La2In2N3F3 (space group #6) was studied in SevenNet-l3i5+D3(BJ) (machine-learned potential), where its formation energy equals -1.78 eV atom⁻¹.
GaP (space group F-43m) (on the lattice of GaAs) was studied in PBE0, where its calculated direct gap Eg,dir equals 1.923 eV. Measurements on unstrained GaP (F-43m) find a smallest direct gap of 2.78 eV (E0 end point of the alloy series).
anatase-type ZrO2 (space group I41/amd) was studied in PBE0@PBE, where its calculated direct gap Eg,dir equals 6.792 eV. When ZrO2 (monoclinic, P21/c) is measured, the smallest direct gap is 5.3 eV (electron energy loss spectroscopy).
ScAlAs2 (space group #141) was studied in GGA-PBEsol, where its density ρ equals 4.787 g/cc, its mean nearest-neighbor separation equals 2.592 Å, its cell parameter a equals 5.401 Å, its c equals 10.55 Å and its shortest Al nearest-neighbor distance equals 2.555 Å.
Within r2SCAN meta-GGA, Sr3ScCoO6 (space group R-3c) is found to have a magnetic moment of 0.00 μ_B/atom.
α-titanium nitride bromide (ε_biax = +1.5% in the (001) plane, all other strains zero) was studied in DFT-LDA, where its lowest Γ-point phonon frequency excluding acoustic modes (imaginary reported as negative) equals 72.39 cm-1.
Hf2ZrN2 (space group #166) (under biaxial strain of +1.2% in the (10-10) plane) was studied in GGA-PBE, where its volume per atom equals 14.4 Å3/atom.
A sheet of GeSb2Se2Te2 was studied in HSE06@PBE, where its calculated band gap Eg equals 0.73 eV.
Within GGA-PBEsol, ordered LiTa0.5Nb0.5O3 (space group #146) (ε = +2.4% along [1-100], all other strain components zero) is found to have an energy relative to the unstrained structure of 3.429 meV atom⁻¹ and a σ (uniaxial, tension positive) of 4.810 GPa.
Within HSE06@PBE, a sheet of SnGeBi4Te8 (+1.5% uniaxial strain in its plane, at right angles to a shortest lattice vector) is found to have an electron affinity (EA) of 4.27 eV.
Sr2TiSnO6 (space group #123) was studied in revPBE, where its calculated direct gap Eg,dir equals 2.403 eV.
HfW2Ge3Si3 (space group #107) (in the unit cell of VW2Ge3Si3) was studied in optB88-vdW, where its calculated band gap Eg equals 0.00 eV.
CSi3O8 (space group #42) was studied in r2SCAN meta-GGA (remark: doubtful), where its directionally averaged hole effective mass (harmonic mean) equals 1.488 mₑ.
Within DFT-LDA, NbTaSTe3 (space group P3m1) is found to have a N(E) within ~0.2 eV of EF of 1.085 states/eV per atom.
Co2GeS2Se (space group #4) was studied in PET-OMat-S (machine-learned potential) (remark: without LO-TO splitting), where its highest optical phonon frequency at Γ equals 360 cm-1.
Within r2SCAN meta-GGA, a sheet of LaZrBr2 (+2.4% biaxial strain in its plane) is found to have a N(E) within ~0.2 eV of EF of 1.070 states/eV per atom, an energy relative to the unstrained structure of 7.572 meV atom⁻¹ and a mean normal membrane stress (tension positive) of 1.715 N/m.
Within PBE+D3(BJ), WMoSSe3 (space group Pmn21) is found to have a directionally averaged hole effective mass (harmonic mean) of 0.826 mₑ.
delta-titanium dihydride (space group #225) (under biaxial strain of -0.75% in the (110) plane) was studied in GGA-PBE, where its density ρ equals 3.825 g/cc, its mean nearest-neighbor separation equals 1.909 Å, its minimum distance from Ti to its nearest neighbors equals 1.909 Å, its d_max from Ti to its first coordination shell equals 1.924 Å and its (110) out-of-plane strain equals 1.654 %. When unstrained TiH2 (fcc, Fm-3m) is measured, the density is 3.75 g/cm³.
Ba2NbSnO6 (space group #123) (under biaxial strain of +0.75% in the (001) plane) was studied in MACE-MPA-0 (machine-learned potential), where its volume per atom equals 14.9 Å3/atom.
Within DFT-LDA, potassium nitrate (space group #59) (P21/m symmetry prior to optimization) is found to have a volume per atom of 12.2 Å3/atom. Experiment gives KNO3 (R3m) a volume of 15.04 Å³/atom (123 K, diffraction).
Within GGA-PBE, Ga4AlAs5 (space group Cm) (+1% uniaxial strain along [010]) is found to have a directionally averaged hole effective mass (harmonic mean) of 0.069 mₑ, an energy relative to the unstrained structure of 0.775 meV atom⁻¹ and a σ (uniaxial, tension positive) of 1.034 GPa.
Within GGA-PBEsol, Nb4AlTe8 (space group #216) (under biaxial strain of +1.5% in the (111) plane) is found to have a volume per atom of 26.5 Å3/atom.
L21 MnFe2Ge was studied in PET-OMat-S (machine-learned potential), where its volume per atom equals 11.5 Å3/atom.
Nb5Al2C3 (space group R-3m) was studied in PET-OMAD-S (machine-learned potential) (remark: without LO-TO splitting), where its highest optical phonon frequency at Γ equals 636 cm-1.
ordered W0.75Mo0.25SSe (space group #187) was studied in PBE+D3(BJ), where its formation energy equals -0.77 eV atom⁻¹.
Within WC, Pb3LaTa3O12 (space group #160) is found to have a directionally averaged hole effective mass (harmonic mean) of 0.852 mₑ.
aluminum orthophosphate (space group #4) (under biaxial strain of -3% in the (010) plane) was studied in MACE-MPA-0 (machine-learned potential), where its volume per atom equals 15.5 Å3/atom. When unstrained AlPO4 (P3121) is measured, the volume is 12.89 Å³/atom (diffraction).
Within GGA-PBE, Fe7Co (space group #229) (uniaxial strain ε = -2% along [110]) is found to have a density ρ of 8.211 g/cc, a mean nearest-neighbor separation of 2.436 Å, a minimum distance from Fe to its nearest neighbors of 2.436 Å, a d_max from Fe to its first coordination shell of 2.472 Å and an average lateral strain of 0.606 %.
Ca3H2I4 (space group #139) (at 1.5 GPa) was studied in r2SCAN+rVV10, where its volume per atom equals 35.2 Å3/atom.
Within GGA-PBEsol, Cd2HgS3 (space group #119) (under biaxial strain of +2% in the (001) plane) is found to have a lowest Γ-point phonon frequency excluding acoustic modes (imaginary reported as negative) of 35.33 cm-1.
wurtzite GaAs (space group P63mc) was studied in GGA-PBEsol, where its density ρ equals 5.300 g/cc, its mean nearest-neighbor separation equals 2.448 Å, its cell parameter a equals 3.990 Å, its c equals 6.575 Å and its average nearest-neighbor distance at the 4-coordinate Ga site equals 2.451 Å. Experimentally, it has a = 3.989, c = 6.564 Å (powder). Experimentally, GaAs (F-43m) has a density of 5.3161 g/cm³ (298 K, given as specific gravity).
ordered Hf0.5Ti0.5C (space group #123) was studied in GGA-PBEsol, where its volume per atom equals 11.2 Å3/atom.